Simulation summary

## orthorhombic Al$_{2}$CS (C222)
HSE06 hybrid DFT results
theoretical minimum direct energy gap: 2.35 eV

## monoclinic In$_{3}$BiSe (P2$_{1}$/m), neutral In vacancy, in the indium-rich limit
r²SCAN+rVV10 results
formation enthalpy: 0.49 eV

## monoclinic MgSO$_{4}$ (C2/m)
r²SCAN+rVV10 results
bulk elastic modulus: 104 GPa
experiment: MgSO4 (Cmcm): bulk modulus = 64.11 GPa (neutron powder diffraction to 6.4 GPa at room temperature)

## orthorhombic ThGeO(130) surface (Cmcm)
r2SCAN meta-GGA results
NH$_{3}$ adsorption energy ΔE$_{ads}$ in the molecular state from r2SCAN: -0.97 eV

## Li6TlLa3Te8 (P-3m1)
HSE06 hybrid DFT results
theoretical minimum direct energy gap: 1.54 eV
theoretical fundamental gap including spin–orbit effects: 1.19 eV

## monoclinic HfGe$_{2}$O$_{6}$ (C2/c)
r²SCAN+rVV10, without spin-orbit coupling, over all directions results
electron band mass: 0.54 m_0

## tetragonal TiNbV$_{2}$O$_{9}$F (P4/n)
r²SCAN+U+rVV10 results
volume: 12.4 Å3/atom

## triclinic La$_{6}$Zn$_{4}$O$_{13}$ (P1)
r²SCAN+U results
theoretical minimum direct energy gap: 1.78 eV

## orthorhombic Cs$_{2}$PbO$_{3}$ (Cmcm)
HSEsol results
theoretical VBM–CBM gap: 3.02 eV

## trigonal CsSiC$_{3}$ (P-3m1)
r2SCAN meta-GGA results
formation enthalpy: -0.04 eV/atom

## tetragonal KYThTiO$_{6}$ (P4/nmm)
r²SCAN+rVV10 results
volume: 13.9 Å3/atom

## PaSc5C5 (Cm)
HSE06 hybrid DFT results
theoretical VBM–CBM gap: 0.51 eV

## monoclinic Ti$_{3}$W$_{2}$O$_{12}$ (C2/m)
r²SCAN+U results
volume: 12.6 Å3/atom

## cubic ThMnCo$_{4}$ (F-43m)
r2SCAN meta-GGA results
volume: 14.5 Å3/atom

## monoclinic ordered CuGaTe$_{0.5}$Se$_{1.5}$ (C2)
r2SCAN meta-GGA results
density: 5.66 g cm⁻³
energy relative to competing phases: 14 meV per atom
cohesive energy: 3.42 eV/atom

## trigonal Na$_{6}$Ba$_{3}$Zr$_{26}$N$_{39}$ (P3)
r2SCAN meta-GGA results
bulk elastic modulus: 130 GPa

## triclinic Nd$_{3}$Cu$_{2}$Sc(SO$_{4}$)$_{4}$(TeO$_{3}$)$_{4}$ (P1)
r²SCAN+U results
volume: 13.8 Å3/atom

## Mg12C15H16Br24 (P3)
r2SCAN meta-GGA results
net spin moment: 0.00 μB per atom

## triclinic Y$_{3}$CuO$_{6}$ (P-1)
r2SCAN meta-GGA results
net spin moment: 0.00 μB per atom

## hexagonal Ba$_{2}$Cu$_{3}$Si(10-11) surface (P6/mmm)
r2SCAN meta-GGA results
workfunction: 2.25 eV

## monoclinic Fe$_{2}$Pd$_{5}$Pt$_{2}$(310) surface (C2/m)
r2SCAN meta-GGA results
workfunction: 4.99 eV

## monoclinic ordered Sn$_{0.1}$Ge$_{0.9}$ (P2$_{1}$), start: HSE06
GW (G0W0@HSE06) results
theoretical VBM–CBM gap: 0.42 eV
experiment: Sn0.1Ge0.9 (alloy, Fd-3m): smallest direct gap = 0.53 eV (film, 59 nm, 82 K, photovoltage spectroscopy)

## tetragonal KSrTiTaN$_{4}$ (P4/nmm)
r2SCAN meta-GGA results
density: 5.47 g cm⁻³
energy relative to competing phases: 91 meV per atom
cohesive energy: 5.58 eV/atom
electronic density of states at the Fermi level N(E$_{F}$): 0.13 per eV per atom

## tetragonal Cd$_{2}$OSe (I-42d)
HSE06 hybrid DFT results
formation enthalpy: -0.83 eV/atom

## Y2AgAlO5 (P-6m2), (0001) surface
r2SCAN meta-GGA results
surface energy γ: 1.10 J m⁻²

## hexagonal YRh$_{3}$ (P6$_{3}$/mmc)
r2SCAN meta-GGA results
formation enthalpy: -0.60 eV/atom

## BaCaTe2 (P63/mmc)
r²SCAN+rVV10 results
volume: 37.1 Å3/atom

## Li2TiN2 (I41/acd)
r2SCAN meta-GGA results
net spin moment: 0.00 μB per atom

## monoclinic Ca$_{3}$MoRe$_{4}$O$_{20}$ (Cc)
r2SCAN meta-GGA results
bulk elastic modulus: 39 GPa

## trigonal LiYMgBN$_{3}$ (P3m1)
r2SCAN meta-GGA results
rigidity modulus: 50 GPa
elastic modulus (E): 131 GPa

## Zr2Cu2Ga3 (Cmcm)
r2SCAN meta-GGA results
net spin moment: 0.00 μB per atom

## Nd2NiSn (Cmcm)
DFT (PBEsol) results
formation enthalpy: -0.51 eV/atom